DFT results

Co3LuP2 (P6/mmm, #191) by DFT-PBE -> magnetic moment 0.05 μB/atom
Cd4HgTe5 (R3m), +1.6% biaxial strain in the (0001) plane, other dimensions held by DFT-PBEsol -> elastic strain energy 4.593 meV per atom, direction-averaged in-plane stress σip (positive for tension) 1.435 GPa
laffittite (HgAgAsS3) by DFT-PBE -> lattice constant a 6.783 Å, lattice parameter b 11.50 Å, c-axis lattice parameter 7.911 Å, volumetric mass density 5.616 g/cc, mean NN distance 2.370 Å, lattice angle β of the conventional cell 113.2 deg [measured: a = 6.643, c = 7.732 Å (X-ray diffraction, on the paper's own axes), density = 6.11 g/cm³ (laffittite)]
BiF5 (P63/mmc, #194) by r2SCAN+D3(BJ) (remark: doubtful) -> volume per atom 16.9 Å^3/atom [measured: BiF5 (I4/m): volume = 15.26 Å³/atom (diffraction)]
hexagonal BN, +1% biaxial strain in the (0001) plane by r2SCAN+rVV10 -> calculated minimum direct band gap 4.062 eV [measured: BN (hexagonal (h-BN), P63/mmc): smallest direct gap = 6.45 eV (film, doped, 300 K, photocurrent excitation spectroscopy)]
Cr2Ti4Ba3O15 (C2, #5) by DFT-r2SCAN -> magnetic moment 0.17 μB/atom
W2MoSi6 (C222), +3% biaxial strain in the (001) plane by DFT-HSE06 -> calculated bandgap 0.32 eV
Sb2CoFeO6 (R3) by PET-OMat-S (machine-learned potential) -> volume per atom 12.3 Å^3/atom
TlAsI4 (Cmmm, #65) by DFT-PBEsol (remark: doubtful: the gap is so narrow that the bands may be inverted) -> effective mass of electrons 0.23 m_0
AlAgTe2 (R-3m, #166) by DFT-PBE -> lowest ω_opt(Γ) (< 0 if imaginary) 48.92 cm^-1
Al2MgS4 (Fd-3m, #227) by PET-OMat-S (machine-learned potential) -> lowest ω_opt(Γ) (< 0 if imaginary) 130.8 cm^-1
MoWS2Se2 (P-6m2, #187) by DFT (LDA) -> E_f -0.87 eV per atom
Cd2AsCl, sheet by DFT-HSE06 -> calculated minimum direct band gap 0.538 eV
Na2Tl (P6/mmm, #191) by PW91 -> isotropically averaged Drude plasma energy 5.251 eV, unscreened plasma energy in the basal plane 3.952 eV, c-axis Drude plasma frequency 7.175 eV, mean ρ0 × λ over crystal directions 15.23 10⁻¹⁶ Ω m², bulk resistivity × MFP, basal plane 24.75 10⁻¹⁶ Ω m², bulk resistivity × MFP, c direction 8.607 10⁻¹⁶ Ω m²
GaGe2SbS5, sheet by DFT-PBE -> calculated bandgap 0.61 eV
cubic HfO2 by DFT-PBEsol -> calculated bandgap 3.61 eV [measured: HfO2 (phase not stated): band gap = 5.68 eV]